Zr3CAs (Cmcm) by r2SCAN meta-GGA -> shear modulus 98 GPa, Young's modulus (Y) 243 GPa
Hf2PSe2 (R-3m, #166) by r2SCAN+D4 -> E_exfol 15.8 meV Å⁻²
Al4Rh3Ni (P4/mmm, #123) by r2SCAN meta-GGA -> bulk modulus B0 205 GPa
Zr5Te4 (I4/m) by r2SCAN meta-GGA -> net magnetization 0.00 μB/atom
vanadium aluminum carbide MAX phase by r2SCAN meta-GGA -> ρ 4.95 g/cc, energy relative to competing phases -43 meV per atom, cohesion energy 5.73 eV per atom, density of states at the Fermi level 0.59 per eV per atom [measured: density 4.81 g/cm³ (polycrystal)]
AgCu (P4/nmm, #129), temperature: 800 by PET-MAD, by classical dynamics -> average linear CTE (300–800 K, MD with a universal MLIP) 23.9 ppm/K
Ir2Ni3 (I4/mmm, #139) by r2SCAN meta-GGA -> net magnetization 0.27 μB/atom
wurtz-stannite CdCu2SiSe4(010) slab by r2SCAN+rVV10 -> surface energy per unit area 0.32 J/m2
platinum silicide (P4/nmm, #129) by r2SCAN meta-GGA -> ρ 12.76 g/cc, energy relative to competing phases 71 meV per atom, cohesion energy 5.79 eV per atom, density of states at the Fermi level 0.12 per eV per atom [measured: PtSi (MnP type, Pnma): density 12.4 g/cm³]
Al2Se3 (Cc) by HSE06 hybrid DFT -> theoretical electronic band gap 3.04 eV [measured: band gap 3.1 eV (α, monoclinic)]
L12 ScAl3 (Pm-3m), (221) surface by r2SCAN meta-GGA -> surface energy per unit area 1.50 J/m2
InGeO3 (P-31m, #162) by r2SCAN meta-GGA -> net magnetization 0.00 μB/atom
InZn3CuS5 (P1, #1) by r2SCAN meta-GGA -> shear modulus 32 GPa, Young's modulus (Y) 84 GPa
Co5TiSc2B2 (P4/mbm, #127) by DFT (PBEsol) -> surface energy weighted by Wulff facet area fractions 2.79 J/m2, flatness of the crystal's equilibrium form 1.084, Wulff shape elongation 1, sphericity of the equilibrium crystal shape 0.97, formation energy of a 5 nm nanoparticle -0.367 eV per atom
VMn2O5 (Pnma, #62) by HSE06 hybrid DFT (remark: the magnetic order is undecided) -> maximum local magnetic moment 4.18 μB, spontaneous magnetization 0.12 T, energy advantage of parallel spin alignment over the best alternative arrangement -28 meV per magnetic atom
Co4Ti4Ge7 (I4/mmm, #139) by DFT (PBEsol) -> E_f -0.60 eV per atom
Mg5Ag4 (P63/mcm) by r2SCAN meta-GGA -> shear modulus 35 GPa, Young's modulus (Y) 90 GPa
spinel cadmium thioaluminate by r2SCAN meta-GGA -> cell volume per atom 19.5 Å³ per atom [measured: CdAl2S4 (I-4): volume 22.82 Å³/atom (diffraction)]
Bi2ZnSr (I4/mmm, #139) by r2SCAN+rVV10 -> cell volume per atom 29.3 Å³ per atom
YSeO3F (P21/c, #14) by r2SCAN+rVV10 -> ρ 4.91 g/cc, energy relative to competing phases -9 meV per atom, cohesion energy 5.36 eV per atom
MgZnS2 (Pna21), (320) surface by r2SCAN meta-GGA -> surface energy per unit area 0.56 J/m2
Ba2CuS3 (Pnma), (001) surface by r2SCAN meta-GGA -> work function φ 3.28 eV
Co3Mg2O8 (C2/m, #12) by r2SCAN (on a learned potential's structures, which DFT didn't relax again where its forces were small, with any size correction from that potential's own relaxations) (remark: here with no correction for the supercell's size) -> activation energy for oxygen migration by the vacancy mechanism along the most favourable path 1.28 eV
Ba4In2Te2S5 (P4/mbm), neutral S vacancy by r2SCAN meta-GGA -> change in total cell magnetization due to one vacancy 0.00 μB